Crystal & Space group & Case & Method & Volume [Å³ per atom] & lab value \\
\hline
ordered Hf$_{0.5}$Zr$_{0.5}$Si & P2$_1$/c & -3% uniaxial strain along [001] & PET-MAD-S 1.6 (machine-learned potential) & 17.1 & - \\
Al1 In1 O3 & R3c & - & r2SCAN meta-GGA & 10.2 & - \\
fluorite-type Al2Cu & Fm-3m & - & PET-OMAD-S (machine-learned potential) & 15.7 & Al2Cu (I4/mcm): volume 14.96 Å³/atom (diffraction) \\
ordered In$_{0.5}$Al$_{0.5}$As & P$\bar{6}$m2 & - & PET-OMat-S (machine-learned potential) & 25.6 & - \\